Calculated properties

Formula; Symmetry; System; Functional; Remark; Result; experimental value
orthorhombic Pd5AuSn2; Amm2, orthorhombic; -; PBEsol; -; ΔEf -0.45 eV per atom; -
K2AgBr3; P-3m1; -; PET-MAD-S 1.6 (machine-learned potential); -; ΔEf -1.56 eV per atom; -
cubic NbRu2Al; Fm-3m, cubic; -; optB88-vdW; -; average DOS within approximately ±0.2 eV of the Fermi level 0.076 states/eV per atom; -
hexagonal Sc2In; P63/mmc, hexagonal; (10-10) biaxial strain, ε = -1.2%; r2SCAN; -; volume per atom 22.8 Å^3/atom; -
trigonal In2GaAlN4; P3m1, trigonal; -; HSE06@PBE; -; calculated Eg^dir 1.544 eV; -
tetragonal HfTiO4; I-4m2, tetragonal; +2% uniaxial strain parallel to [001]; MACE-MPA-0 (machine-learned potential); -; "energy difference ΔE with respect to the unstrained lattice 2.130 meV atom⁻¹; uniaxial stress (tension positive) 2.583 GPa"; -
tetragonal LaSi2NbO8; I-4m2, tetragonal; (100) biaxial strain, ε = +2.4%; HSE06@PBE; -; calculated VBM–CBM gap 3.97 eV; -
AlB2-type YB2; P6/mmm; +1.6% biaxial strain in the (0001) plane; PBEsol; -; volume per atom 12.1 Å^3/atom; unstrained YB2 (P6/mmm): volume = 11.98 Å³/atom (diffraction)
orthorhombic YReRu2Si2; Cmmm, orthorhombic; -2% uniaxial strain parallel to [100]; SevenNet-0 (machine-learned potential); -; volume per atom 16.3 Å^3/atom; -
rhombohedral ErZr2NbNi8; R3m, rhombohedral; -; PBE; -; ΔEf -0.34 eV per atom; -
delafossite AgCrO2; R-3m, rhombohedral; -; MACE-MPA-0 (machine-learned potential); not the ground state; volume per atom 12.7 Å^3/atom; volume = 11.90 Å³/atom (diffraction)
trigonal TiMoAlC; P-3m1, trigonal; (0001) biaxial strain, ε = +2%; PBEsol; -; "average DOS within approximately ±0.2 eV of the Fermi level 0.293 states/eV per atom; energy difference ΔE with respect to the unstrained lattice 10.52 meV atom⁻¹; average in-plane normal stress (+ tensile, − compressive) 6.370 GPa"; -
tetragonal NbW2; I4/mmm, tetragonal; biaxially strained by +1.6% in the (001) plane, cell otherwise fixed; PET-MAD-S 1.6 (machine-learned potential); -; frequency of the lowest Γ-point optical mode (negative values denote imaginary frequencies) 129.3 1/cm; -
hexagonal SiSn; P63/mmc, hexagonal; -; PBE; doubtful; Fermi velocity averaged over the Fermi surface 9.931 10⁵ m/s; -
cubic LiPdGa2; Fm-3m, cubic; -; r2SCAN; -; frequency of the lowest Γ-point optical mode (negative values denote imaginary frequencies) 143.4 1/cm; -
monoclinic InAl3N4; Pm, monoclinic; biaxially strained by +4.5% in the (001) plane, cell otherwise fixed; PET-OMat-S (machine-learned potential); -; "energy difference ΔE with respect to the unstrained lattice 54.86 meV atom⁻¹; average in-plane normal stress (+ tensile, − compressive) 15.01 GPa"; -